Calculations on YO2 [C2/m] with DFT-PBEsol yield a mean bond length between the Y site and its 8 nearest neighbours of 2.385 Å.
With DFT-PBEsol, we obtain for Heusler TiCo2Si a magnetic moment per atom of 0.5 μB per atom. In experiments on TiCo2Si (Fm-3m), the net moment is 0.49 μB/atom (at 5 K, by SQUID magnetometry, on a polycrystal).
Calculations on SrNb2Se6 [C2/m] with DFT-r2SCAN yield a V/N of 30 Å^3/atom.
With DFT-r2SCAN, we obtain for Sc2AlF9 [P-3m1] (-1.6% biaxial strain in the (0001) plane) a strain along the (0001) plane normal of 2.032 %.
With mBEEF, we obtain for HfMnRuRh [F-43m] a magnetic moment per atom of 1.1 μB per atom.
Calculations on Li2AgPO4 [I-42m] with DFT-PBEsol yield a frequency of the lowest Γ-point optical mode (negative values denote imaginary frequencies) of 83.97 cm-1, a mean high-frequency relative permittivity of 3.293, a Tr(κL)/3 at room temperature of 3.603 W m-1 K-1, an in-plane (⊥ c) lattice thermal conductivity at room temperature of 3.956 W m-1 K-1, a κph ∥ c at room temperature of 2.896 W m-1 K-1 and a lattice thermal conductivity (κxx + κyy + κzz)/3 at room temperature with one isotope per element of 3.629 W m-1 K-1.
With optPBE-vdW, we obtain for LuMoO4Cl [P-1] (-1% biaxial strain in the (001) plane) a V/N of 17 Å^3/atom.
With N12-SX, we obtain for SnSe [Cmc21] a calculated Eg^dir of 1.148 eV. Experiment gives SnSe (orthorhombic, Pnma) a smallest direct gap of 1.2 eV (300 K).
With OFR2, we obtain for Ni7Hg [Fm-3m] a calculated electronic band gap of 0.0 eV.
With DFT-PBEsol, we obtain for BeHgZn3S5 [R3m] a calculated Eg^dir of 0.974 eV.
With DFT-HSE06, we obtain for MgYPt2 [Fm-3m] a mean density of states in a window of roughly ±0.2 eV centred on EF of 0.424 states/eV per atom and an average vF of 9.114 10⁵ m/s.
Calculations on HfZrTiS6 [Cm] (+1.2% uniaxial strain along [010]) with r²SCAN+D3(BJ) (remark: without LO-TO splitting) yield a highest Γ-point phonon frequency of 353 cm-1.
With DFT-HSE06, we obtain for rhombohedral BaTiO3 [R3m] a calculated electronic band gap of 4.0 eV. Measurements on BaTiO3 (phase not stated) find a band gap of 3.41 eV (polycrystal, thermal gap extrapolated to 0 K from high-temperature redox enthalpies, high-temperature equilibrium conductivity).
Calculations on MgCdSi2P4 [I-4] with DFT-PBEsol yield a formation energy from the elements of -0.3 eV/atom.
Calculations on Ba3Sc2Cu2O5S2 [I4/mmm] (-2.25% uniaxial strain along [001]) with r²SCAN50 yield a calculated Eg^dir of 5.894 eV. When unstrained Ba3Sc2Cu2O5S2 (I4/mmm) is measured, the band gap is 3.27 eV (powder, diffuse reflectance).
With optB86b-vdW, we obtain for In5As2P3 [R3m] (remark: doubtful: it includes the strain energy of another functional's geometry) a formation energy from the elements of -0.2 eV/atom.
With r²SCAN+D3(BJ), we obtain for Cu2VTeS3 [Cm] (+1.5% biaxial strain in the (001) plane) a frequency of the lowest Γ-point optical mode (negative values denote imaginary frequencies) of 78.22 cm-1.
With PET-OMat-S (machine-learned potential), we obtain for Ti2ZrAl6 [P6/mmm] a V/N of 17 Å^3/atom.
With DFT (LDA), we obtain for NaLaTe2 [R-3m] a direction-averaged hole mass mh (harmonic mean) of 0.670 m_e.
Calculations on Ca4PI5 [C2/m] with DFT-HSE06 yield a shear sound speed (polycrystalline) of 1.783 km/s and an elastic Debye temperature θD of 177.1 K.
With DFT-r2SCAN, we obtain for AuCuSb [F-43m] a mean density of states in a window of roughly ±0.2 eV centred on EF of 0.333 states/eV per atom and an average vF of 9.640 10⁵ m/s.
With DFT (LDA), we obtain for AgMg2GaO4 [I-42m] a calculated electronic band gap of 0.8 eV.
Calculations on PtSi4C4Sn [P3m1] with DFT-r2SCAN yield a V/N of 13 Å^3/atom.
With WC, we obtain for FeCo2Sn4 [I4/mmm] a mean density of states in a window of roughly ±0.2 eV centred on EF of 0.689 states/eV per atom, a degree of spin polarisation around EF of -15.11 % and a largest atomic spin magnetic moment of 1.503 μB.